According to HSE06, ordered Ga0.5Al0.25In0.25P0.25As0.75 (space group #6) (3 + 3 superlattice) has a calculated band gap of 1.26 eV.

At the HSE06 level, Al2 Co1 Cu1 Ru1 (space group #31) (2 + 2 superlattice) shows a calculated band gap of 0.00 eV.

According to HSE06, ordered In0.75Ga0.25Te0.5S0.5 (space group #6) has a calculated band gap of 1.44 eV.

According to r2SCAN, ordered GdNiSn0.5Ge0.5 (space group #187) (1 + 1 superlattice) has a calculated band gap of 0.00 eV.

At the GW (G₀W₀@r2SCAN) level, La1 O8 Ta2 Y1 (space group #8) (2 + 2 superlattice) shows a calculated band gap of 5.15 eV.

According to LDA, Al1 Au1 Zn1 (space group #123) (4 + 4 superlattice) has a calculated band gap of 0.00 eV.

At the HSE06 level, Ag2 Ba1 Si1 Zn1 (space group #44) shows a calculated band gap of 0.00 eV.

According to HSE06, Ba2 Br1 Cl1 H2 O2 (space group #156) (1 + 1 superlattice) has a calculated band gap of 5.88 eV.

At the HSE06 level, alpha-YC2 shows a calculated band gap of 0.00 eV. When it is measured, the band gap is 0 eV (a metal, no gap).

At the HSE06 level, Co1 Ni1 Ta4 (space group #67) (1 + 1 superlattice) shows a calculated band gap of 0.00 eV.

According to LDA, Ir1 Nb1 Si1 (space group #216) has a calculated band gap of 0.35 eV.

At the DD-r2SCANH level, Br2 Cl2 Mn1 Rb2 (space group #35) (2 + 2 superlattice) (remark: not the ground state) shows a calculated band gap of 5.66 eV.

According to DD-RSH-CAM, H1 Mg1 P1 Sr1 (space group #187) (remark: doubtful: the cell's symmetry or starting geometry may have kept it from a lower structure) has a calculated band gap of 2.38 eV.

According to PBEsol, MoPt3 (space group Pm-3m) has a calculated band gap of 0.00 eV.

According to r2SCAN, ordered Ta0.5Nb0.5MoC (space group #156) has a calculated band gap of 0.00 eV.

At the vdW-DF-cx level, CdHgSeS (space group R3m) (1 + 1 superlattice) shows a calculated band gap of 0.00 eV.

At the HSE12s level, In1 Sn1 (space group #123) (3 + 3 superlattice) shows a calculated band gap of 0.00 eV. Experiment gives In1 Sn1 (phase not stated) a band gap of 0 eV (a metal, no gap).

At the PBEsol level, Pb1 Pd6 Sn1 (space group #225) (1 + 1 superlattice) shows a calculated band gap of 0.00 eV.

At the HSE06 level, Ba1 Ca1 Pb1 (space group #62) shows a calculated band gap of 0.61 eV.

At the r2SCAN level, WPt2 (space group Immm) shows a calculated band gap of 0.00 eV.

At the HSE06 level, tetragonal MoB shows a calculated band gap of 0.00 eV. Measurements on it find a band gap of 0 eV (α, metallic, no gap).

According to HSE06, C1 Ni1 (space group #63) has a calculated band gap of 0.00 eV.

According to HSE06, Pd2AuSn (space group Fm-3m) has a calculated band gap of 0.00 eV.

At the HSE06 level, ordered NaSr0.5Ca0.5Sb (space group #115) (4 + 4 superlattice) shows a calculated band gap of 2.14 eV.